Simulation summary

## amorphous oxide with a metal composition of In:Ga:Zn = 3:1:2, O atom (bonded to 2 Ga and 1 Zn; 2.70 Å from the defect) at an O vacancy (charge 0; the missing O was bonded to 1 In, 1 Ga and 2 Zn; nearest metals Ga at 1.7 Å, In at 1.9 Å, Zn at 2.4 Å, Zn at 2.9 Å and Zn at 2.9 Å)
LAK on r2SCAN geometries results
remark: such values missed their lab check; a learned potential made the glass; includes a lasting rearrangement of the glass
¹⁷O quadrupolar coupling constant C_Q: 3.99 MHz

## gaseous CF3SO3H, name: trifluoromethanesulfonic acid
ωB97X-D3(BJ) results
zero-point vibrational energy (ZPVE): 1.092 eV

## zincblende AlN with 50% Lu cation substitution, stress-free, one quasi-random Al24Lu24N48 cell
HSE06 on r2SCAN+rVV10 geometries results
remark: this method missed its lab check
computed energy band gap (counting any defect levels): 3.71 eV

## sixth intermediate in the aqueous cleavage of the Si-N bond of Si(NH2)3-NH2 (a cluster model of silicon nitride) by H3PO4 with H3O⁺, 3 further explicit waters, etchant at 1 mol/L, its parts already together, associative path; at this point: adduct
ωB97M-V/SMD//B3LYP-D4 results
Si-N Wiberg bond order (bond to the leaving group): 0.49
IAO-derived charge of the silicon center: 1.75 e
q_IAO(leaving N): -0.76 e

## bare Cu(111) slab, reaction H2 → H* + H*, 0.88 nm² cell
r2SCAN+rVV10 results
remark: not checked against measurements
reaction energy from the separated reactants to the adsorbed products, with the surface annealed: -0.73 eV

## shorted MIM capacitor with a wurtzite GaN(0001) dielectric and Rh(111) electrodes, 8 cation planes thick, fcc Rh strained to fit the film, abrupt single-domain model
PBEsol on r2SCAN+rVV10 geometries results
remark: the same calculation in HSE06 missed its lab check; in GaN, electron barriers came out too high and hole barriers too low
n-type Schottky barrier with polarisation pointing away from the interface: 0.98 eV
Φ_n (P pointing toward the interface): 1.15 eV
p-type SBH (polarization away from the interface): 0.93 eV
Φ_p (P pointing toward the interface): 0.76 eV

## cubic ruthenium monoaluminide (RuAl) in Pm-3m, #221, random distribution of interstitial carbon, 2.8 per 100 lattice sites
r2SCAN on PBEsol geometries results
approximate relative contribution of ruthenium to the PDOS at E_F: 100 %
approximate relative contribution of aluminum to the PDOS at E_F: 0.0 %
approximate relative contribution of carbon to the PDOS at E_F: 0.0 %

## electron-impact dissociative attachment of YCl3(PH3) gas forming YCl2(PH3) and Cl⁻
CCSD(T)//ωB97X-D3(BJ) results
remark: not checked against measurements
thermodynamic threshold (T = 0 K): 2.31 eV

## β-ZrF4(-111) surface, reaction Zr* + 4 F* + PMe3(g) → Zr vacancy + ZrF4(PMe3)(g) at a top Zr atom (originally bonded to 6 F), 1.80 nm² cell
r2SCAN+rVV10 results
remark: not checked against measurements
overall energy of reaction per atom etched: 1.83 eV

## ionization of [TiO(C2H4O2)(H2O)4]²⁺ in water to H⁺ and the conjugate base [TiO(C2H3O2)(H2O)4]⁺, ligand, in any protonation state: acetate
r2SCAN-D4/SMD//B3LYP-D4 with no outer waters and a literature proton hydration energy results
remark: the same calculation in ωB97M-V/SMD missed its lab check; the method's mean absolute error on like measurements is 4.0 log units
pKa (25 °C): -7.8

## single Ni-for-Ta substitution 4.2 Å under the terminating Si plane of TaSi2(10-12)
RPBE on rescaled rev-vdW-DF2 geometries results
remark: the same calculation in rev-vdW-DF2 missed its lab check on pure metals
energy change on replacing one Ta with Ni (solid Ta and ferromagnetic solid Ni reservoirs): 2.27 eV

## La-substituted wurtzite AlN (8.33% cation-site substitution), (0001) film at +3% biaxial strain, one quasi-random Al44La4N48 cell
DFT-PBEsol results
remark: not checked against measurements
clamped static relative permittivity perpendicular to the c axis: 10.67
static dielectric constant parallel to c at constant strain, ε_∥^S: 13.09

## polar orthorhombic (Pca21) Hf0.5Zr0.5O2, clamped to the polar phase's (111) plane at -3% biaxial strain, in its own lowest orientation, one quasi-random Hf16Zr16O64 cell
r2SCAN+rVV10 results
remark: not checked against measurements
energy referenced to the polar Pca21 film: -0.8 meV per formula unit

## TiN in Fm-3m, Ag on Ti's site, rich limits set by the pure elements or spontaneous vacancies, ignoring other compounds
optB86b-vdW on r2SCAN geometries results
remark: not checked against measurements
solution energy of Ag under Ti-rich conditions, relative to bulk Ag: 5.85 eV
solution energy of Ag under N-rich conditions, relative to bulk Ag: 3.33 eV

## a Ge dangling bond (backed by three Ge) near the interface of GeO2 on Ge(001), 0.9 Å into the Ge from interface 1, total charge 0, reaction: Ge-H + H2O → Ge-OH + H2
RPBE results
remark: one path at one site in one model; not checked against measurements
energy of the initial state with respect to a lone neutral passivated site and a free H2O molecule: 0.46 eV
saddle-point energy measured from the neutral passivated site and a gas-phase H2O molecule at infinite separation: 2.21 eV

## the reaction CH3CH* → CH3C* + H* on Al-terminated Al3Ti(110)
RPBE//rev-vdW-DF2 results
remark: not checked against measurements
reaction energy relative to isolated adsorbed species, without coadsorbate interactions: 0.35 eV

## bare Ru(0001) slab, reaction Ta(NMe2)5 → C10H29N5Ta* + H* (by C-H scission; Ta(NMe2)5 = pentakis(dimethylamido)tantalum) at a full inhibitor layer of acetylacetone (enol) (bound by Hacac → C5H7O2* + ½ H2; 2.5 per nm²), 1.57 nm² cell
r2SCAN+rVV10 results
remark: not checked against measurements; a product has no bond to the surface, and might desorb
reaction energy from the separated reactants to the adsorbed products: -0.07 eV

## Pt-site Ir in free-standing 1T-PtS2 single layer
DFT-HSE06 results
thermodynamically stable charge state with the Fermi level at mid-gap: -1 e
highest thermodynamically stable charge state: 0.00 e
most negative stable charge state: -1 e

## polar o-ZrO2 with 12.5% of the cations replaced by Ce, (001) film at +2% biaxial strain, one quasi-random Zr28Ce4O64 cell, single domain, axis 1 the long one and 3 along the polarization as counted from fluorite
DFT-PBEsol results
remark: not checked against measurements
piezoelectric constant e33: -2.35 C/m²
piezoelectric constant e31: -2.74 C/m²
piezoelectric constant e32: -2.02 C/m²
piezoelectric constant e15: -0.46 C/m²
piezoelectric constant e24: 0.60 C/m²

## the gas-phase dissociation GaMe2(NEt2) → GaMe(NEt2) + CH3
PBE0-D3(BJ)//ωB97X-D3(BJ) results
remark: not checked against measurements
bond strength (BDE, 0 K): 3.18 eV

## atomic H adsorbed on bare 4H-SiC(11-20), coverage 0.93 per nm²
RPBE-D3//r2SCAN+rVV10 results
remark: the same calculation in r2SCAN+rVV10 missed its lab check
binding energy to the surface (negative if bound): -3.10 eV
E(adsorbate/surface) − E(surface) − ½E(H2): -0.81 eV

## gaseous SiCl(NCO)⁺, doublet, cation of: chloro(isocyanato)silicon
ωB97X-D3(BJ) results
distance between the silicon and chlorine atoms: 1.963 angstrom
distance between the silicon and nitrogen atoms: 1.630 angstrom
Cl-Si-N bond angle: 119 deg

## silicon-terminated (100) face of fluorite-structured CoSi2 with 15.9 oxygen atoms per square nanometer added at random and subsequently annealed, mean of 2 samples, 113 Å² surface cell
LAK + Boltzmann transport results
remark: the same calculation in r2SCAN missed its lab check on pure metals; the bare face reconstructs in this cell
diffuse scattering fraction 1 - p (0 for specular scattering): 0.774
surface-scattering contribution to the resistivity–thickness product per surface, thick-film limit: 12.60 μΩ cm nm

## zircon-type hafnium(IV) silicate, Ga diffusing interstitially, path: the lowest for long-range travel along one line, charge +1
DFT-r2SCAN results
remark: not checked against measurements
minimum eigenvalue of ΔP_ij = P_ij(saddle) − ⟨P_ij(ground state)⟩, averaged over orientations, P being the elastic dipole tensor (positive for expansion): -0.7 eV
middle eigenvalue of ΔP = P_saddle − ⟨P_ground state⟩, with ⟨ ⟩ the average over orientations (positive for lattice expansion): -0.1 eV
max. principal value of the migration dipole tensor, transition state minus orientational average of the ground state (> 0 for expansion): 6.5 eV

## orthorhombic cobalt monoboride (CoB) in Pnma, #62
rev-vdW-DF2 results
volume per atom: 7.7 Å³ per atom
measured: volume 7.86 Å³/atom (diffraction)

## bare Pt(111), reaction Ru(tmm)(CO)3 → C7H5O3Ru* + H* (by C-H scission; Ru(tmm)(CO)3 = tricarbonyl(trimethylenemethane)ruthenium) at a full inhibitor layer of aniline (bound by aniline → aniline*; 1.8 per nm²), 1.67 nm² cell, gas at 10 Pa
transition-state theory on rev-vdW-DF2//r2SCAN+rVV10 results
remark: not checked against measurements; from a constrained structure, not a true saddle; no path to this product was searched; the inhibitors move aside, over an unknown barrier; the top may be a constrained point on the way into the layer; with estimated vibrations
log10 of the site-normalized net reaction rate in s⁻¹ at 150 °C, with competing channels neglected: -5.3
log10 of the site-normalized net reaction rate in s⁻¹ at 250 °C, with competing channels neglected: -4.6
log10 of the site-normalized net reaction rate in s⁻¹ at 350 °C, with competing channels neglected: -4.1

## gas-phase dissociative ionization e⁻ + i-C3F7 → C3F6⁺ + F + 2 e⁻, parent molecule: heptafluoroisopropyl radical
B2GP-PLYP-D3(BJ)//ωB97X-D3(BJ) results
remark: not checked against measurements
thermodynamic threshold (T = 0 K): 13.19 eV

## free-standing HfO2 slab (parent phase: polar orthorhombic Pca21, orientation: (010), cation layers: 6), polar axis c, with 1 H2O taken up on each face per 26 Å² cell
HSE06 on r2SCAN+rVV10 geometries results
remark: the same calculation in r2SCAN+rVV10 missed its lab check
E_surf (mean of both faces, relative to the crystal and free H2O at 0 K): 0.81 J/m²
average adsorption energy E_ads per H2O molecule, referenced to the clean slab (negative if favourable): -1.831 eV

## unmodified molybdenum (110), ordered monolayer of the thiol C4H10S (R-SH → RS* + ½ H2, R = butyl), 4.77 molecules per nm², 1 per cell
rev-vdW-DF2 results
remark: this kind of calculation missed its lab check
SAM thickness (uncoated surface's top atom to molecules' top atom, H atoms excluded): 6.4 angstrom

## SiGe (F-43m) with In on 3.7% of the Si sites (8.7×10²⁰ cm⁻³), ordered alloy, periodic array of neutral dopants, at the undoped r2SCAN lattice, no spin-orbit coupling
HSE06 on r2SCAN geometries results
remark: not checked against measurements
energy shift upon doping of the lowest component of the split valence band maximum: -0.559 eV
spectral weight carried by the lowest component of the split valence band maximum: 20 %
doping shift ΔE_v of the second-lowest-energy component of the split VB edge: 0.293 eV
spectral weight of the second-lowest sublevel of the split valence band edge: 78 %

## amorphous oxide with a metal composition of In:Ga:Zn = 1:1:4, O atom (bonded to 1 In, 1 Ga and 2 Zn; 2.94 Å from the defect) at interstitial H (charge -1; as H on metal; nearest metals In at 1.8 Å, Ga at 2.4 Å, Zn at 2.6 Å, Zn at 2.7 Å and Ga at 3.3 Å)
DFT-r2SCAN results
remark: not checked against measurements; a learned potential made the glass; usually not the lowest form at this charge; without the cell's charged background, about 0.2 eV higher per unit of positive charge; with the core hole its sign may differ
initial-state contribution to the O 1s binding energy shift from the average over O atoms in the defect-free film: 0.74 eV
initial-state O 1s core-level binding energy shift relative to the same atom in the defect-free structure: 0.00 eV

## reaction Ir(EtCp)(cod)* → Ir(cyclo[C(CHCH3)CHCHCHCH])(cod)* + H* on Ir(111), cod: 1,5-cyclooctadiene
RPBE//rev-vdW-DF2 results
remark: the reactant is unbound in this method, so this means little
intrinsic activation energy of the surface step, from the adsorbed reactant: 1.11 eV